Ti3GeO8 (P-4m2, #115) | DD-RSH-CAM | calculated maximum bandgap in the neighbourhood of the Fermi energy 4.795 eV | calculated gap between the highest occupied and lowest unoccupied levels 4.795 eV
rhombohedral Ba2BiTaO6, lanthanum replacing barium, 1 in 8 | r²SCAN | calculated maximum bandgap in the neighbourhood of the Fermi energy 1.737 eV | calculated gap between the highest occupied and lowest unoccupied levels 0.855 eV [experiment: Ba2BiTaO6 (R-3): band gap = 3.2 eV (film, 40 nm, optical absorption)]
In5P3Sb2 (C2, #5), neutral antisite antimony on the phosphorus sublattice (site 1 of 2), 30-atom cell | DD-RSH-CAM | calculated maximum bandgap in the neighbourhood of the Fermi energy 0.773 eV | calculated gap between the highest occupied and lowest unoccupied levels 0.773 eV
Ag2GaBO4 (I-4, #82) | mBJ | calculated maximum bandgap in the neighbourhood of the Fermi energy 1.965 eV | calculated gap between the highest occupied and lowest unoccupied levels 1.965 eV
CsZn4P3 (P4/mmm, #123), cadmium replacing zinc, 1 in 16 | evGW0@r²SCAN | calculated maximum bandgap in the neighbourhood of the Fermi energy 0.965 eV | calculated gap between the highest occupied and lowest unoccupied levels 0.965 eV
Cd3ZnS2Se2 (Cmm2, #35), arsenic replacing selenium, 1 in 8 | r²SCAN | calculated maximum bandgap in the neighbourhood of the Fermi energy 1.081 eV | calculated gap between the highest occupied and lowest unoccupied levels 0.000 eV
Pt2SSe3, sheet | r²SCAN | calculated maximum bandgap in the neighbourhood of the Fermi energy 1.581 eV | calculated gap between the highest occupied and lowest unoccupied levels 1.581 eV
MgSc2SnO6 (R3, #146), zinc replacing magnesium, 1 in 4 | HSE | calculated maximum bandgap in the neighbourhood of the Fermi energy 5.385 eV | calculated gap between the highest occupied and lowest unoccupied levels 5.385 eV
CrAlF6 (P-31c, #163) | r²SCAN+rVV10 | calculated maximum bandgap in the neighbourhood of the Fermi energy 3.382 eV | calculated gap between the highest occupied and lowest unoccupied levels 3.382 eV
LaSc3O6 (R3), neutral Cu interstitial, 40-atom cell | HISS | calculated maximum bandgap in the neighbourhood of the Fermi energy 3.774 eV | calculated gap between the highest occupied and lowest unoccupied levels 1.736 eV | total spin moment per cell 1 μ_B | maximum local spin moment 0.315 μ_B
Li2TiF6 (P-31m), neutral Li vacancy, 27-atom cell | r²SCAN+D3(BJ)-ATM | calculated maximum bandgap in the neighbourhood of the Fermi energy 4.991 eV | calculated gap between the highest occupied and lowest unoccupied levels 0.000 eV
SrCu2B2O6 (I4/mcm, #140), scandium replacing strontium, 1 in 4 | HSE (remark: not the ground state; doubtful: the moment doesn't fit the electron count, so bands are partly filled on this k-mesh) | calculated maximum bandgap in the neighbourhood of the Fermi energy 2.254 eV | calculated gap between the highest occupied and lowest unoccupied levels 0.000 eV | total spin moment per cell 4.07 μ_B | maximum local spin moment 0.686 μ_B